Cu₃GeLa₂ [Pmm2, #25] by r2SCAN+SOC → V/N 21.6 Å³ per atom
CdGaInO₄ [Imma, #74] by PET-OMat-S (machine-learned potential) → V/N 13.2 Å³ per atom
NbNi2 [Immm], +2.4% biaxial strain in the (001) plane by r2SCAN → V/N 13.2 Å³ per atom
La₃S₂SeTe₃Tl₃ [Cm, #8] by PBEsol → V/N 32.4 Å³ per atom
Cd₂OS [P3m1, #156], at a pressure of 1 GPa by LDA → V/N 19.5 Å³ per atom
chalcopyrite As₂GeZn by LDA → V/N 21.7 Å³ per atom [lab value: volume 22.40 Å³/atom (diffraction)]
TaZr₅ [P6̄2m, #189] by HSE06 → V/N 22.5 Å³ per atom
BeCl₄Cu₂ [I4̄2m, #121], at a pressure of 4 GPa by PBEsol → V/N 17.6 Å³ per atom
CTi₂ [R3̄m, #166] by PET-OMAD-S (machine-learned potential) → V/N 12.9 Å³ per atom
BaNi₂O₇Si₂ [I4/mmm, #139] by HISS (remark: not the ground state) → V/N 9.7 Å³ per atom
Pb₃Se₄Sn₂Te [R3m, #160] by HISS → V/N 29.6 Å³ per atom
CdFeTi₄ [P4/mmm, #123] by r2SCAN → V/N 16.1 Å³ per atom
CdS [P4₂/mnm, #136] by HSE06 → V/N 26.8 Å³ per atom [lab value: CdS (F-43m): volume 24.81 Å³/atom (diffraction)]
Ag₂Cu₃ [R3̄m, #166] by MACE-MPA-0 (machine-learned potential) → V/N 15.6 Å³ per atom
Hf2ZnIn [P4/mmm] by PBEsol → V/N 19.0 Å³ per atom
CdGaZr₄ [I422, #97], ε_[110] = -1%, uniaxial by r2SCAN → V/N 21.4 Å³ per atom
F₆Rb₃Sb [R3, #146] by PBEsol → V/N 20.9 Å³ per atom
Al₃As₆BGaIn [Cm, #8] by r2SCAN → V/N 22.1 Å³ per atom
As₂BIn₂N [Cm, #8] by LDA → V/N 18.2 Å³ per atom
GaO [F4̄3m, #216] by GAM → V/N 15.1 Å³ per atom
HfAsN [P4/nmm] by r2SCAN → V/N 16.6 Å³ per atom
Ag₂LaSb₂Sr [P3̄m1, #164] by PBEsol → V/N 26.7 Å³ per atom
YScO3 [Imma], at 5 GPa by LDA → V/N 11.6 Å³ per atom
Au₂S [Pn3̄m, #224], ε_[111] = +1.6%, uniaxial by r2SCAN → V/N 24.5 Å³ per atom [lab value: unstrained Au2S (Pn-3m): volume 21.09 Å³/atom (diffraction)]